DFT results

| formula | space group | case | method | remark | result | measured |
|---|---|---|---|---|---|---|
| Ag$_{4}$C$_{4}$N$_{4}$Te$_{3}$S | Pm | biaxially strained by +1.5% in the (001) plane | Hartree-Fock | - | optical transition energy (median) 13.10 eV | - |
| CrMn$_{2}$Pd | Fm$\bar{3}$m | - | TASK | - | electronic density of states near the Fermi level (within about 0.2 eV) 0.430 states/eV per atom; Fermi-surface average of v$_{F}$ 4.392 10⁵ m/s; spin polarization near the Fermi level -17.11 %; max. atomic spin moment m$_{s}$ 4.011 μ_B | - |
| Nb$_{4}$W$_{5}$Mo | P4/mmm | uniaxial [100] strain of -1.6% | PET-OMat-S (machine-learned potential) | - | E$_{strain}$ 3.664 meV per atom; uniaxial stress (+ tensile, − compressive) -4.415 GPa | - |
| F | R$\bar{3}$m | at p = 8 GPa | r2SCAN+D4 | - | calculated E$_{g}$^dir 2.918 eV | - |
| BaSrNi$_{6}$ | R$\bar{3}$m | at p = 6 GPa | r2SCAN meta-GGA | - | electronic density of states near the Fermi level (within about 0.2 eV) 0.793 states/eV per atom | - |
| BaSbO3 | C2/m | - | DFT-LDA | doubtful | electron effective mass 0.26 m₀ | - |
| MgAg2TeSe4 | Imma | Imma order with 46% unlike pairs | SCAN+rVV10 | doubtful: it includes the strain energy of another functional's geometry | E$_{form}$ -0.38 eV atom⁻¹ | - |
| K$_{3}$SeO$_{4}$F | I4/mcm | - | PBE0@PBE | - | calculated E$_{g}$^dir 7.071 eV | - |
| AuPd$_{2}$CuSn$_{2}$ | P3m1 | uniaxial [1$\bar{1}$00] strain of +0.5% | WC | - | calculated electronic band gap 0.00 eV | - |
| Sc$_{4}$Sb$_{3}$Se | Cmmm | - | AM05 | - | electronic density of states near the Fermi level (within about 0.2 eV) 0.329 states/eV per atom | - |
| RbKLiP | P6$_{3}$mc | - | r2SCAN meta-GGA | doubtful: it relaxed to a cell whose proportions differ from the given one's by over 8% | calculated E$_{g}$^dir 0.819 eV | - |
| NbBSe | R$\bar{3}$m | - | r2SCAN meta-GGA | - | electronic density of states near the Fermi level (within about 0.2 eV) 0.219 states/eV per atom | - |
| In2AlP3 | Cmcm | - | DFT (PBEsol) | - | E$_{form}$ -0.10 eV atom⁻¹ | - |
| BaSrNi$_{2}$Zn$_{2}$Ge$_{4}$ | C222 | at p = 12 GPa | DFT-LDA | - | electronic density of states near the Fermi level (within about 0.2 eV) 0.462 states/eV per atom | - |
| tetragonal KRb3Li4Te4 | I4mm | -1% biaxial strain in the (001) plane | HISS | - | calculated electronic band gap 3.44 eV | - |
| Rb$_{2}$PbHfSe$_{4}$ | P1 | - | DFT (PBEsol) | - | E$_{form}$ -1.12 eV atom⁻¹ | - |
| Co$_{3}$PdPt$_{2}$ | Amm2 | without spin polarization | vdW-DF2 | - | electronic density of states near the Fermi level (within about 0.4 eV) 2.360 states/eV per atom | - |
| ZrPt$_{2}$S$_{2}$Se$_{4}$ | Cm | - | r2SCAN+D3(BJ) | - | E$_{form}$ -0.84 eV atom⁻¹ | - |
| BaNa$_{4}$Y$_{4}$ | I4/mmm | - | PET-OMat-S (machine-learned potential) | - | E$_{form}$ 0.30 eV atom⁻¹ | - |
| ZrTaV$_{4}$ | I2$_{1}$2$_{1}$2$_{1}$ | - | HSE06 hybrid DFT | - | electronic density of states near the Fermi level (within about 0.4 eV) 1.159 states/eV per atom | - |
| Nb$_{4}$Au$_{3}$ | P6/mmm | - | DFT (PBEsol) | - | electronic density of states near the Fermi level (within about 0.2 eV) 0.947 states/eV per atom; isotropic shear modulus μ (Hill approximation) 74.33 GPa; modulus of elasticity (Hill average) 198.5 GPa; elastic stiffness coefficient c$_{11}$ 296.9 GPa; elastic stiffness coefficient c$_{12}$ 189.0 GPa; elastic stiffness coefficient c$_{13}$ 119.0 GPa | - |
| trigonal GeZnSi2O6 | P3m1, No. 156 | - | r2SCAN meta-GGA | - | reflectivity R(λ = 589 nm) 21.20 %; optical constant n at 589 nm 2.671; k at 589 nm 0.290; optical constant n at 193 nm 2.221; k at 193 nm 0.781 | - |
| InGa$_{6}$As$_{5}$Bi$_{2}$ | Imm2 | biaxially strained by +1.5% in the (001) plane | r2SCAN meta-GGA | - | lattice constant a 4.222 Å; b-axis length 4.254 Å; unit cell dimension c 41.14 Å; crystallographic density D$_{x}$ 5.959 g/cm3; mean nearest-neighbour distance 2.555 Å; minimum first-shell distance around As 2.505 Å | - |
| Re6IrCo | P4/mmm | on the lattice of Mn6IrCo | r2SCAN meta-GGA | - | mean nearest-neighbour distance 2.452 Å; ⟨d$_{NN}$⟩ (Re site, 12-fold coordination) 2.490 Å | - |
| spinel ZnGa$_{2}$O$_{4}$ | Fd$\bar{3}$m | uniaxial [001] strain of +0.8% | RS-DDH | - | calculated electronic band gap 4.90 eV | - |
| Rh$_{2}$CoAs | I4/mmm | - | PBEsol+SOC | - | calculated electronic band gap 0.00 eV | - |
| Zr2ReTe6 | C2/m | - | rev-vdW-DF2 | - | crystallographic density D$_{x}$ 7.525 g/cm3; mean nearest-neighbour distance 2.811 Å; lattice constant a 14.90 Å; b-axis length 3.830 Å; unit cell dimension c 9.417 Å; lattice parameter β (conventional cell) 111.4 ° | - |
| C$_{6}$Cl$_{2}$N$_{4}$S$_{2}$ | P2$_{1}$/c | at p = 6 GPa | rVV10 | - | electron effective mass 1.21 m₀ | - |
| AgBi$_{2}$S$_{3}$Cl | P2$_{1}$/m | biaxially strained by +1% in the (001) plane | DFT (PBEsol) | - | lattice constant a 7.719 Å; b-axis length 4.007 Å; unit cell dimension c 10.57 Å; crystallographic density D$_{x}$ 6.860 g/cm3; mean nearest-neighbour distance 2.677 Å; minimum first-shell distance around Bi 2.593 Å | AgBi2S3Cl (P21/m): a = 7.765, b = 3.999, c = 10.829 Å (X-ray diffraction, on the paper's own axes) |
| YP | Fm$\bar{3}$m | - | HSE06 hybrid DFT | - | electronic density of states near the Fermi level (within about 0.2 eV) 0.054 states/eV per atom | - |
| TaVO$_{5}$ | Pmc2$_{1}$ | biaxially strained by +3% in the (001) plane | HSE06 hybrid DFT | - | calculated E$_{g}$^dir 2.965 eV | - |
| V2WRu3Si3 | Amm2 | - | DFT (PBEsol) | doubtful: the average over energy may be far from the value at the Fermi level itself, and can even change the other way | electronic density of states near the Fermi level (within about 0.2 eV) 0.950 states/eV per atom | - |